Simulation summary

Q: What does PBEsol give for Co4Ni4Si3Ge (Pm, monoclinic)?
A: The mean atomic volume is 10.6 A^3/atom.

Task: estimate the PBEsol result for LiTaIrAl (F-43m).
Answer: mean atomic volume 14.2 A^3/atom

Task: estimate the HSE06+D3(BJ) result for TaZrHfTeSe5 (Cm, monoclinic).
Answer: mean atomic volume 23.2 A^3/atom

Task: estimate the HSE06 result for CaO3 (Aea2, orthorhombic).
Answer: mean atomic volume 12.3 A^3/atom

Task: estimate the r2SCAN+rVV10 result for Sc6AgTe2 (P-62m).
Answer: mean atomic volume 22.4 A^3/atom
In experiments on Sc6AgTe2 (Pnma), the volume is 23.34 Å³/atom (diffraction).

Q: What does r2SCAN+rVV10 give for Al5In (P4/mmm, tetragonal)?
A: The mean atomic volume is 17.5 A^3/atom.

Q: What does SevenNet-l3i5 (machine-learned potential) give for AlZn2SrSi (C2, monoclinic)?
A: The mean atomic volume is 20.0 A^3/atom.

Q: What does SevenNet-l3i5+D3(BJ) (machine-learned potential) give for MgS2C2O6F6 (R-3, rhombohedral)?
A: The mean atomic volume is 13.3 A^3/atom.

Task: estimate the r2SCAN+rVV10 result for W3S2Se4 (P-6m2, hexagonal).
Answer: mean atomic volume 20.4 A^3/atom

Q: What does PBEsol give for copper germanium selenide (Cmc2_1, orthorhombic)?
A: The mean atomic volume is 21.1 A^3/atom.
Experimentally, Cu2GeSe3 (Cc) has a volume of 21.48 Å³/atom (293 K, diffraction).

Q: What does r2SCAN give for Al3Zn2LiNi3Sc3 (Imm2, orthorhombic)?
A: The mean atomic volume is 14.5 A^3/atom.

Q: What does PBEsol give for PdZrSc2 (P4/mmm, tetragonal)?
A: The mean atomic volume is 20.0 A^3/atom.